Computed values

When a neutral missing Al atom in Ag5Al4 (space group I4/mmm) (cell size N_atoms = 27) is calculated with DFT-PBEsol, the density of states within about 0.4 eV of the Fermi level is 0.319 states/eV per atom.

We ran DFT-r2SCAN on CoCr (space group Pmma) and found that its volume is 10.5 Å³ per atom.

When the (100) GeS2 surface (space group Fdd2) (11.9 Å slab) is calculated with DFT-r2SCAN (remark: doubtful: the cells may differ in a second way, such as a distortion that only some of them made, so their differences needn't come from the stated change), the ionization energy is 6.43 eV.

We ran r2SCAN+D3(BJ) on Au2Cs3I (space group C2/c) and found that its theoretical band gap is 3.17 eV.

When the (100) HfPd2Si2 surface (space group I4/mmm) (3.9 Å slab) is calculated with vdW-DF3-opt1, the theoretical band gap is 0.00 eV.

We ran r2SCAN+D3(BJ)-ATM on the (110) surface of BaIrIn2 (space group Cmcm) (4.1 Å film) and found that its surface energy is 0.88 J/m².

When a neutral missing Ca atom in Ca2N3Nb (space group Cmc21) (cell size N_atoms = 36) is calculated with DFT-PBEsol, the net spin moment of the cell is 2 μB and the largest spin moment on one atom is 0.248 μB.

We ran DFT-r2SCAN on a neutral missing Hf atom in Fe3Hf2Sn (space group P63/mmc) (cell size N_atoms = 36) and found that its mean outward shift of the defect site's first shell of neighbours is -0.018 Å and its largest shift of a host atom is 0.239 Å.

We ran DFT-r2SCAN on Ni substituting for Fe (14-fold site) in ZrFe3Ge2 (space group P63/mmc) (1 in 18) and found that its lattice constant a is 4.002 Å, its lattice constant c is 12.60 Å, its mean distance from the doped site to its 14 nearest neighbours is 2.700 Å and its change in volume per atom is -0.070 %.

We ran MACE-MPA-0 (machine-learned potential) on Zn substituting for Li (site 2 of 2) in CsLi2YBr6 (space group P1) (1 in 6) and found that its substitution energy is 2.85 eV.

We ran BEEF-vdW on an atomically thin sheet of Bi2PbS4 (space group R-3m) (1 monolayer) and found that its cleavage energy is 0.19 J/m².

When Ta substituting for W in WMo3 (space group P2/m) (1 in 8) is calculated with DFT-r2SCAN, the density of states within about 0.4 eV of the Fermi level is 0.548 states/eV per atom.

We ran OFR2 on Zn substituting for Ti in TiAl2 (space group I41/amd) (1 in 8) and found that its density of states within about 0.4 eV of the Fermi level is 0.453 states/eV per atom.

We ran PBEsol+DMFT on a Cu-for-Mn substitution in Heusler Co2GaMn (space group Fm-3m) (substitution level 1/8) and found that its largest lasting moment of a d shell in the paramagnet is 3.277 μB and its largest instantaneous moment of a d shell is 3.492 μB.

When the (10-10) Cu4GaPd7 surface (space group P-3m1) (11.0 Å slab) is calculated with DFT-r2SCAN, the density of states within about 0.2 eV of the Fermi level is 0.453 states/eV per atom.

When the (11-20) Co6FePd surface (space group P3m1) (6.3 Å slab) is calculated with HSE12 (remark: doubtful: it includes the strain energy of another functional's geometry), the surface energy is 1.40 J/m².

We ran DFT-r2SCAN on a neutral W-on-As antisite (next to 1 Mo and 3 W) in TaW2MoAs6 (space group Cm) (30-atom cell) and found that its mean outward shift of the defect site's first shell of neighbours is -0.044 Å and its largest shift of a host atom is 0.157 Å.

We ran DFT-r2SCAN on a (110) film of Sc2HfCu (about 9 Å thick (on the ordered crystal's own axes), with Mn for the outermost Cu) and found that its theoretical band gap is 0.00 eV.

When the (101) surface of RhCo4 (space group I4/mmm) (10.1 Å film) is calculated with BEEF-vdW, the magnetic moment is 1.51 μB per atom.

When Na substituting for Ti in B2 TiRu (space group Pm-3m) (12.5% Na) is calculated with DFT-PBEsol, the density of states within about 0.4 eV of the Fermi level is 0.493 states/eV per atom.

We ran DFT-r2SCAN on Cu2InGa5P4S4 (space group I-42m) and found that its volume is 20.1 Å³ per atom.

We ran DFT-r2SCAN on a neutral missing Ag atom in Ag3C6K2N6Na (space group P-31m) (cell size N_atoms = 36) and found that its net spin moment of the cell is 1 μB and its largest spin moment on one atom is 0.194 μB.

When the (100) surface of Al2PAs (space group Pmn21) (9.8 Å film) is calculated with MS1, the ionization energy is 5.84 eV.

When an atomically thin sheet of GeP (space group R3m) (2 ML) is calculated with PBEsol+D3 (remark: doubtful), the electron affinity is 4.58 eV.

We ran DFT-r2SCAN on VIr3 (space group Pm-3m) and found that its volume is 13.9 Å³ per atom. Measurements on it find a volume of 13.83 Å³/atom (diffraction).

When a Pb-for-Ge substitution in GeLaPtSi (space group P21/m) (substitution level 1/8) is calculated with DFT-PBEsol, the density of states within about 0.4 eV of the Fermi level is 0.365 states/eV per atom.

When ordered Ga0.5Al0.5P0.25As0.75 (space group Amm2) is calculated with r2SCAN+D4, the theoretical widest gap near the Fermi level is 1.615 eV and the theoretical gap between filled and empty levels is 1.615 eV.

When 1T-S2Ti (space group P-3m1) is calculated with HSE06+D3(BJ), the theoretical widest gap near the Fermi level is 0.589 eV and the theoretical gap between filled and empty levels is 0.589 eV. In experiments on it, the band gap is 0.3 eV (CdI2 type, single crystal).

When La3O4Te4Y (space group C2) is calculated with DFT-r2SCAN, the theoretical band gap is 0.00 eV.

When a Cl-for-Te substitution (site 5 of 5) in ordered ZnSe0.375Te0.625 (space group P3m1) (substitution level 1/15) is calculated with DFT-r2SCAN, the theoretical gap between filled and empty levels is 0.000 eV.

When the (001) AgAsS surface (space group Pnma) (11.8 Å slab) is calculated with DFT-r2SCAN, the mean distance to the nearest neighbour is 2.280 Å, the distance between the film's outermost nuclei is 10.96 Å and the shortest distance between two atoms is 2.126 Å.

When Zn substituting for In in CaInCl3 (space group Cmcm) (1 in 6) is calculated with DFT (LDA), the net spin moment of the cell is 1 μB and the largest spin moment on one atom is 0.781 μB.